First-principles data

PBEsol run on TiNbGe₂ (Cmmm) finished: unit-cell edge length a = 3.599 Å, lattice parameter b = 4.693 Å, cell parameter along the c axis = 7.595 Å, calculated density = 7.407 g/cm3, nearest-neighbor distance averaged over all atoms = 2.598 Å, shortest interatomic distance = 2.579 Å
r2SCAN run on TiGeO4 (P-421m) finished: unit-cell edge length a = 4.496 Å, cell parameter along the c axis = 5.885 Å
r²SCAN+rVV10 run on Pt2Si (P-62m), (10-10) surface, 11.2 Å film finished: electronic density of states near the Fermi level (within about 0.2 eV) = 0.246 states/eV per atom
PBE+D3 run on Cd₃F₂Br₂Cl₂ (Fmmm) (remark: doubtful: the cell and its end members may not have kept one structure) finished: ΔH_mix relative to Cd₃F₂Br₄ (I4/mmm) and Cd₃F₂Cl₄ (I4/mmm) = -1.618 meV atom⁻¹
LDA run on Fe₃Al (Fm3̄m), Sn substituting for Al, 25% Sn-doped finished: electronic density of states near the Fermi level (within about 0.4 eV) = 1.051 states/eV per atom, spin polarisation in the vicinity of the Fermi level = -14.16 %, cell spin magnetic moment = 21.86 μB, largest local spin magnetic moment μ_spin = 2.406 μB
r2SCAN run on ScNbSi₂ (Pmc2₁), (010) slab, d_slab = 5.2 Å finished: WF = 3.99 eV
mBJ run on Al₂O₃ (R3̄), P substituting for O, 1 of 24 replaced finished: cell spin magnetic moment = 1 μB, largest local spin magnetic moment μ_spin = 0.431 μB
HSE06@PBE run on ordered GaSe₀.₅S₀.₅, neutral Ga vacancy defect (next to 1 Ga, 2 S and 1 Se) in a sheet, 36 atoms per supercell (remark: doubtful) finished: IP = 6.21 eV
PBE run on ordered Sr₀.₅Ca₀.₅Mg₂ (P6₃mc) (remark: doubtful: it includes the strain energy of another functional's geometry) finished: ΔH_mix relative to SrMg₂ (P63/mmc) and CaMg₂ (P63/mmc) = 2.932 meV atom⁻¹
HSE06 run on Ga₂NAs (P3m1) finished: calculated bandgap = 0.00 eV
PBE run on Ga₃PAs₂ (Imm2), (010) slab, d_slab = 18.0 Å finished: IP = 4.96 eV
PBEsol run on Ba2ZrTiO6 (Fm-3m), neutral Zr interstitial, 30-atom cell finished: maximum host-atom displacement = 0.989 Å
PBE+D3(BJ) run on ordered In₀.₂₅Ga₀.₇₅Te₀.₂₅Se₀.₇₅ (P3m1), Br substituting for Te, (0001) biaxial strain ε_∥ = -0.75% (ordered-cell indexing), 1 of 4 sublattice sites finished: calculated occupied-unoccupied gap = 0.000 eV
rev-vdW-DF2 run on InS (P6̄m2), two-dimensional crystal, 3-layer slab finished: calculated bandgap = 1.02 eV; vs observed: bulk InS (orthorhombic, Pnnm): band gap = 2.11 eV (single crystal, 10 K, optical absorption)
PBEsol run on ThCo₂Si₂ (I4/mmm), (100) slab, d_slab = 8.0 Å finished: nearest-neighbor distance averaged over all atoms = 2.354 Å, vertical distance between the film's topmost and bottommost nuclei = 6.200 Å, shortest interatomic distance = 2.183 Å
LAK run on cubic BAs (F-43m), (110) surface, 5.1 Å film (remark: doubtful: it includes the strain energy of another functional's geometry) finished: E_surf = 1.63 J m-2
PBEsol run on half-Heusler ZrCoBi, Fe substituting for Co, 6.25% Fe-doped (remark: doubtful) finished: cell spin magnetic moment = 0.002 μB, largest local spin magnetic moment μ_spin = 0.000 μB
PBE run on InCu7O4 (P2/m), neutral O vacancy (3-fold site), 24-atom cell finished: mean radial shift ⟨Δr⟩ of the defect's first neighbours (negative if inward) = -0.232 Å, maximum host-atom displacement = 0.366 Å
PBEsol run on zinc-blende AlAs (F4̄3m), (110) slab, d_slab = 14.1 Å finished: calculated minimum direct band gap = 1.324 eV; vs observed: bulk AlAs (F-43m): smallest direct gap = 3.0 eV (300 K)
revPBE run on Cd₂As₃I (C2/c), (001) slab, d_slab = 11.7 Å finished: IP = 4.68 eV
PBE+D3(BJ) run on trigonal Te, (0001) slab, d_slab = 6.0 Å finished: E_surf = 0.37 J m-2
PBEsol run on La2LuYO6 (Pm), neutral La vacancy (site 1 of 2), 30-atom cell finished: cell spin magnetic moment = 3 μB, largest local spin magnetic moment μ_spin = 0.450 μB
SevenNet-0 (machine-learned potential) run on monoclinic InGaO₃ (C2/m), (100) slab, d_slab = 6.4 Å finished: E_surf = 0.36 J m-2
PBEsol run on chalcopyrite MgSiN₂, neutral Mg vacancy defect, 32 atoms per supercell finished: mean radial shift ⟨Δr⟩ of the defect's first neighbours (negative if inward) = 0.163 Å, maximum host-atom displacement = 0.163 Å
PBEsol run on CdS (I4/mmm), neutral S interstitial, under +3% of biaxial strain in the (001) plane, 32-atom cell finished: maximum host-atom displacement = 0.980 Å
PBE run on ordered Sn₀.₂Si₀.₈C (R3m), neutral C antisite on the Si site (site 3 of 4), 40-atom cell, chemical potentials of the pure elements (remark: doubtful: it includes the strain energy of another functional's geometry) finished: E_f = 4.18 eV
LDA run on FeSi-type RuSi (P213), Ge substituting for Si, 1 in 16 (remark: doubtful: it includes the strain energy of another functional's geometry) finished: substitution energy = 0.80 eV
PBE run on CdHgTe2 (P3m1), (11-20) surface, 11.5 Å film finished: IP = 5.16 eV
LDA run on ThCo₂As₂ (P4/nmm) finished: magnetic moment = 0.12 μB/atom
HSE06+D3(BJ) run on Cd2SSe (P3m1), (11-20) surface, 6.4 Å film finished: IP = 6.54 eV
rSCAN run on WSiC₂ (P3m1), neutral Si vacancy defect (site 1 of 2), 32-atom cell, chemical potentials of the pure elements (remark: doubtful: it includes the strain energy of another functional's geometry) finished: E_f = 5.88 eV
PBE run on Ge₃As₄ (I4̄3d), Al substituting for Ge, 1 of 12 replaced finished: substitution energy = -0.41 eV